Computed values

Q: What does GGA-PBEsol give for the ruthenium aluminum silicide Ru4AlSi3 (space group No. 229)?
A: The bulk modulus B_0 is 267 GPa.

Q: What does r²SCAN give for C3In2N6 (space group No. 167)?
A: The volume per atom is 14 Å3/atom.

Q: What does the study of doping limits (r²SCAN, against HSE06's band edges) give for ordered In0.2Ga0.8Sb (space group No. 44)?
A: The n-type doping limit below the CBM is -0.45 eV and the p-type Fermi level limit above E_v is -0.84 eV.

Q: What does r²SCAN give for VZn intermetallic (space group No. 129)?
A: The volume per atom is 14 Å3/atom.

Task: estimate the r²SCAN+rVV10 result for the (10-10) surface of LiSrAs (space group P63/mmc).
Answer: specific surface energy 0.9 J m-2

Task: estimate the r²SCANh result for HfO48Si15Ti8 (space group No. 1).
Answer: calculated energy gap 4.7 eV

In experiments on TiO2 (anatase, I41/amd), the smallest direct gap is 3.5 eV.
Task: estimate the HSE result for TiO2-II (space group Pbcn).
Answer: calculated smallest direct gap 4.27 eV

Task: estimate the r²SCAN result for the cesium magnesium telluride Cs2MgTe2 (space group No. 72).
Answer: elastic shear modulus 6 GPa and Young's modulus of elasticity 15 GPa

Q: What does HSE give for Ge7O16Pb (space group No. 1) (spin-restricted)?
A: The mass per unit volume is 4.13 g/cc.

As measured, FLaO (P4/nmm) has a volume of 16.32 Å³/atom (diffraction).
Q: What does r²SCAN give for tetragonal FLaO (space group No. 129)?
A: The volume per atom is 16 Å3/atom.

Q: What does r²SCAN+D4 give for As2Ge4Te (space group No. 166)?
A: The elastic shear modulus is 43 GPa and the Young's modulus of elasticity is 104 GPa.

Task: estimate the r²SCAN result for Co2Zn intermetallic (space group No. 11).
Answer: formation energy per atom 0.0 eV atom⁻¹

Q: What does r²SCAN give for AlO47Si23Tc (space group No. 1)?
A: The volume per atom is 13 Å3/atom.

Task: estimate the r²SCAN result for a (010)-oriented surface of gallium germanide Ga8Ge (space group No. 69).
Answer: E_vac − E_F 4.0 eV

Q: What does GGA-PBEsol give for Ag2OsO6 (space group P42/mnm)?
A: The total magnetic moment per atom is 0.0 μB per atom.

Q: What does GGA-PBEsol give for the ordered CuIn0.75Ga1.25(101) surface (space group No. 127)?
A: The specific surface energy is 0.5 J m-2.